Calculated properties

Ga2AlAs3 [Imm2, orthorhombic], (001) in-plane biaxial strain of -1.5% by GFN1-xTB (tight binding) -> mean atomic volume 23 Å³ per atom
HfSn3S7Se, sheet, on the lattice of TiSn3S7Se by GGA-PBE -> calculated bandgap 0.7 eV
MgAuGa [P-62m], +1% biaxial strain in the (11-20) plane by r²SCAN -> length of lattice vector a 7.399 Å, c 3.419 Å, crystallographic density Dx 9.024 g/cm3, avg. NN distance rNN 2.710 Å, shortest center-to-vertex distance in the Mg coordination polyhedron 2.797 Å, distance from Mg to its farthest first-shell neighbor 3.419 Å [experiment: unstrained MgAuGa (P-62m): a = 7.368, c = 3.374 Å (296 K, X-ray diffraction)]
Ga7P6As [R3m, rhombohedral], +6.75% shear deformation between [0001] and [1-100] by GGA-PBE -> average electron effective mass 0.18 m₀
Co4AlGe3 [R3, rhombohedral] by GGA-PBEsol -> crystallographic density Dx 8.453 g/cm3, avg. NN distance rNN 2.350 Å, length of lattice vector a 6.404 Å, c 7.975 Å, mean distance between the aluminum site and the 13 closest atoms 2.613 Å
α-silicon nitride, (0001) in-plane biaxial strain of +1.5% by PET-OMAD-S+D3(BJ) (machine-learned potential) -> mean atomic volume 11 Å³ per atom [experiment: unstrained Si3N4 (P31c): volume = 10.49 Å³/atom (diffraction)]
Ti3TaNb4Ru8 [P4mm, tetragonal], (100) in-plane biaxial strain of +0.5% by GGA-PBE -> calculated bandgap 0.0 eV
hexagonal manganese telluride, uniaxial [1-100] strain of +1% by GGA-PBEsol (remark: doubtful) -> DOS within ~0.2 eV of EF 0.196 states/eV per atom
ScGaN2 [P3m1, trigonal] by rSCAN -> average electron effective mass 0.22 m₀
alpha-cristobalite germanium dioxide [P4_12_12, tetragonal] by GGA-PBEsol (remark: doubtful) -> avg. NN distance rNN 1.753 Å, c 7.185 Å, mean distance between the germanium site and the 4 closest atoms 1.754 Å [experiment: a = 4.99, c = 7.06 Å (α-cristobalite type)]
LaFe2Ge2 [I4/mmm, tetragonal] by GGA-PBEsol -> DOS within ~0.2 eV of EF 0.768 states/eV per atom
Ca4P2O [I4/mmm, tetragonal], (110) in-plane biaxial strain of +1.5% by LDA -> softest optical mode frequency at q = 0 (negative if unstable) 94.56 cm^-1
Rb2AgSbCl6 [Fm-3m], +2.4% biaxial strain in the (111) plane by LDA -> directionally averaged hole effective mass (harmonic mean) 0.324 m₀, strain energy 3.047 meV/atom, mean in-plane stress σ∥ (positive = tensile) 0.776 GPa
GaAl2B2As5 [Imm2, orthorhombic], uniaxial [100] strain of -3% by mBJ -> calculated bandgap 0.9 eV
PbBi [P-6m2, hexagonal] by GGA-PBEsol -> length of lattice vector a 3.411 Å, c 5.956 Å, crystallographic density Dx 11.52 g/cm3, avg. NN distance rNN 3.411 Å
Co3AlSnS2 [R-3m, rhombohedral] by HSE (remark: doubtful: the step to a band edge, which was taken from another method's bands, may not hold here) -> calculated bandgap 0.7 eV
Fe6PtNi [P4/mmm] by GGA-PBEsol -> DOS within ~0.2 eV of EF 0.992 states/eV per atom, spin polarization ratio near the Fermi energy -58.61 %, largest atomic spin magnetic moment 2.672 Bohr magnetons
HfSiC2 [P3m1, trigonal], uniaxial [0001] strain of -2% by MACE-MPA-0 (machine-learned potential) (remark: doubtful: it relaxed to a cell whose proportions differ from the given one's by over 8%) -> strain energy 2.507 meV/atom, uniaxial stress σ (positive in tension) -3.374 GPa
α-molybdenum diboride [P6/mmm, hexagonal] by r²SCAN -> DOS within ~0.2 eV of EF 0.465 states/eV per atom, mean magnitude of the group velocity on the Fermi surface 6.851 10⁵ m/s
hexagonal GeSb4Te7 [P-3m1], -1.5% biaxial strain in the (0001) plane by LDA (remark: doubtful: the gap is so narrow that the bands may be crossed or inverted) -> calculated bandgap 0.1 eV [experiment: GeSb4Te7 (amorphous): optical gap = 0.5 eV (film, optical transmission)]
CoNi3Ge2Si2 [Pm], +1.6% biaxial strain in the (010) plane, other dimensions held by GGA-PBE -> avg. NN distance rNN 2.336 Å, shortest center-to-vertex distance in the Si coordination polyhedron 2.288 Å, distance from Si to its farthest first-shell neighbor 2.832 Å
GeBi2S2Te2 [Cm] by r²SCAN -> E_f -0.2 eV per atom
Li2CS3 [P6_3/mcm, hexagonal] by r²SCAN -> mean atomic volume 16 Å³ per atom
LiNiP2O7 [C2, monoclinic], (100) in-plane biaxial strain of +1.6% by r²SCAN -> distance from Ni to its farthest first-shell neighbor 2.129 Å, strain component in the direction normal to (100) -1.008 %
B20 PtAl [P2_13, cubic] by EAM (force field) (remark: without LO-TO splitting) -> highest Γ-point phonon frequency 308 cm^-1
MnCoPtPd [Pmmm, orthorhombic] by MACE-MPA-0 (machine-learned potential) -> mean atomic volume 14 Å³ per atom
Ta2NbSi6 [C222, orthorhombic], (001) in-plane biaxial strain of -1% by GGA-PBEsol (remark: doubtful: the average over energy may be far from the value at the Fermi level itself, and can even change the other way) -> DOS within ~0.2 eV of EF 0.387 states/eV per atom
In4Ga2P3As3 [Cm, monoclinic], (001) in-plane biaxial strain of -1.5% by PET-MAD-S 1.6 (machine-learned potential) -> strain energy 4.649 meV/atom, mean in-plane stress σ∥ (positive = tensile) -2.016 GPa
NbRu [P-6m2] by GGA-PBEsol -> crystallographic density Dx 10.49 g/cm3, avg. NN distance rNN 2.732 Å, length of lattice vector a 2.851 Å, c 4.362 Å, mean distance between the ruthenium site and the 12 closest atoms 2.792 Å
K2SeBr6 (potassium hexabromoselenate) [Fm-3m, cubic], uniaxial [110] strain of -0.5% by r²SCAN (remark: doubtful) -> average electron effective mass 0.36 m₀
TaZrC [P3m1, trigonal] by GGA-PBEsol -> DOS within ~0.2 eV of EF 0.968 states/eV per atom, mean magnitude of the group velocity on the Fermi surface 2.892 10⁵ m/s
AlAs (aluminum arsenide), (001) in-plane biaxial strain of -0.5% by GFN1-xTB (tight binding) -> strain energy 0.248 meV/atom, mean in-plane stress σ∥ (positive = tensile) -0.383 GPa